Calculated properties

crystal & symmetry & system & method & remark & result & measured \\
\hline
Ba₂AsTaO₆ & Fm3̄m, no. 225 & - & MACE-MPA-0 (machine-learned potential) & - & V/N 14.7 Å^3/atom & - \\
ordered NaMg₀.₅Cd₀.₅ & P6₃/mmc, no. 194 & ε = +4.5% along [11̄00], all other strain components zero & DFT (LDA) & - & mean NN distance 3.040 angstrom; min. Cd–1NN distance 2.933 angstrom; d_max from Cd to its first coordination shell 3.469 angstrom & - \\
rubidium potassium gadolinium chloride Rb₂KGdCl₆ & Fm3̄m, no. 225 & - & PBE+U & - & V/N 36.4 Å^3/atom & - \\
intermetallic TiWRuCu & P4mm, no. 99 & - & RPBE & - & DOS within ~0.2 eV of EF 0.732 states/eV per atom; average band velocity magnitude at EF 3.136 10⁵ m/s & - \\
hafnium tungsten oxide Hf₃WO₈ & Pmmm, no. 47 & - & DFT (r2SCAN) & doubtful: it includes the strain energy of another functional's geometry & ΔHf -3.24 eV per atom & - \\
tungsten germanide WGe₂ & I4/mmm, no. 139 & shear strain of +1.5% between the [100] and [001] directions & DFT (PBE) & - & DOS within ~0.2 eV of EF 0.275 states/eV per atom; average band velocity magnitude at EF 4.657 10⁵ m/s; energy difference ΔE with respect to the unstrained lattice 1.460 meV/atom; shear stress 2.053 GPa & - \\
Hf3Co2Si3 & Cmcm & +2% biaxial strain in the (001) plane & DFT (PBE) & doubtful & energy difference ΔE with respect to the unstrained lattice 12.71 meV/atom & - \\
In4GaAl2As7 & R3m & on the lattice of In4GaAl2P7 & DFT (LDA) & - & calculated minimum direct band gap 0.438 eV & - \\
CoNi3Ge2Si2 & Pm & +1.6% biaxial strain in the (010) plane & DFT (r2SCAN) & - & DOS within ~0.2 eV of EF 0.297 states/eV per atom & - \\
intermetallic Fe₂CoNi & P4/mmm, no. 123 & ε_[001] = +1%, uniaxial & EAM (force field) & doubtful: it relaxed to a cell whose proportions differ from the given one's by over 8% & V/N 11.5 Å^3/atom & - \\
TaOsAgZn & P4mm & at 8 GPa & revPBE & - & DOS within ~0.2 eV of EF 0.500 states/eV per atom; average band velocity magnitude at EF 4.013 10⁵ m/s & - \\
ordered Hf₀.₅Zr₀.₅O₂ & P2₁/c, no. 14 & - & DFT (PBE) & - & relative energy E_rel (reference: P21 structure) 33.92 meV/atom & - \\
tantalum molybdenum nitride TaMoN₂ & P6₃/mmc, no. 194 & under biaxial strain of -0.75% in the (101̄0) plane & MACE-MPA-0 (machine-learned potential) & - & V/N 10.5 Å^3/atom & - \\
NaY2FeO6 & R-3 & -1.5% uniaxial strain along [0001] & PBEsol+U & doubtful & electron effective mass 2.88 m_0 & - \\
B1 LaAs & - & (001) plane strained biaxially by -3.6%, remaining dimensions unchanged & DFT (PBE) & - & wavenumber of the lowest-lying optical phonon at the Brillouin zone centre (negative if imaginary) 101.2 cm⁻¹ & - \\
In₆PAs₅ & P3m1, no. 156 & - & DFT (PBEsol) & - & ΔHf -0.19 eV per atom & - \\
neodymium rhodium carbide NdRh₃C & Pm3̄m, no. 221 & under biaxial strain of +0.75% in the (001) plane & DFT (PBE) & doubtful & DOS within ~0.2 eV of EF 4.503 states/eV per atom & - \\
cubic BAs & - & - & GFN1-xTB (tight binding) & - & hole conductivity effective mass (directional harmonic mean) 0.203 m_0 & - \\
SbInNi2O6 & R3 & - & DFT (PBEsol) & - & V/N 10.9 Å^3/atom & - \\
yttrium scandium indium nitride YSc₄InN₆ & Cm, no. 8 & shear strain of +1.2% between the [010] and [001] directions & DFT (r2SCAN) & without LO-TO splitting & highest phonon wavenumber at q = 0 (without LO–TO splitting) 654 cm⁻¹ & - \\
lead zinc sulfide PbZnS₂ & R3̄m, no. 166 & - & DFT (PBEsol) & - & ΔHf -0.51 eV per atom & - \\
YSi3 & Pm-3m & at 10 GPa & DFT (PBEsol) & - & a-axis length 3.971 angstrom; crystallographic density Dx 4.592 g/cm^3; mean NN distance 2.808 angstrom; avg. NN distance at the Si site (12 neighbors) 2.808 angstrom & - \\
iridium palladium silicide IrPdSi₂ & P2₁/m, no. 11 & - & DFT (PBEsol) & - & avg. NN distance at the Ir site (10 neighbors) 2.618 angstrom & - \\
In₂B₃P₅ & Imm2, no. 44 & - & PET-OMAD-S (machine-learned potential) & - & VRH shear modulus G 63.92 GPa; isotropic Young's modulus in the Voigt–Reuss–Hill (VRH) scheme 160.6 GPa; polycrystalline Poisson's ratio ν (Hill average) 0.257; empirically predicted hardness HV 9.652 GPa; longitudinal wave velocity of the polycrystalline aggregate 6.716 km/s; transverse sound velocity vt of the polycrystalline aggregate 3.843 km/s & - \\
Ti2Mo4Co7 & R3m & - & DFT (PBE) & doubtful: it includes the strain energy of another functional's geometry & ΔHf -0.14 eV per atom & - \\
calcium mercury iodide CaHgI₃ & R3c, no. 161 & - & PET-MAD-S 1.6 (machine-learned potential) & - & ΔHf -1.24 eV per atom & - \\
cuprite Cu₂O & - & ε_[111] = +1.5%, uniaxial & HSEsol & - & calculated minimum direct band gap 2.018 eV & unstrained Cu2O (Pn-3m): band gap 2.17 eV \\
ordered Cd₀.₅Zn₀.₅Te & R3m, no. 160 & - & DFT (PBE) & - & a-axis length 4.518 angstrom; unit-cell edge length c 22.27 angstrom; crystallographic density Dx 5.480 g/cm^3; mean NN distance 2.726 angstrom; min. Zn–1NN distance 2.674 angstrom; d_max from Zn to its first coordination shell 2.734 angstrom & - \\
PdAuSn8 & C222 & +1.5% biaxial strain in the (001) plane & DFT (PBE) & - & d_max from Au to its first coordination shell 2.951 angstrom; strain component in the direction normal to (001) -1.374 % & - \\
ordered Sn₀.₁Ge₀.₉ & Imm2, no. 44 & ε = +2.25% along [100], all other strain components zero & GFN1-xTB (tight binding) & doubtful: the gap is so narrow that the bands may be crossed or inverted & calculated minimum direct band gap 0.024 eV & Sn0.1Ge0.9 (alloy, Fd-3m): smallest direct gap 0.53 eV (film, 59 nm, 82 K, photovoltage spectroscopy) \\
cubic ZrO2 & Fm-3m & at 8 GPa & DFT (LDA) & - & calculated minimum direct band gap 3.836 eV & ZrO2 (monoclinic, P21/c) at ambient pressure: smallest direct gap 5.3 eV (electron energy loss spectroscopy) \\
barium palladium phosphide BaPd₂P₂ & P4/mmm, no. 123 & under 2 GPa & DFT (LDA) & - & calculated energy gap 0.00 eV & - \\